C16H15NOS (P1): theory against experiment

### Volume
| source | value | notes |
|---|---|---|
| r2SCAN+rVV10 | 9.07 Å³/atom | calculated |
| experiment | 9.47 Å³/atom | 90 K, diffraction |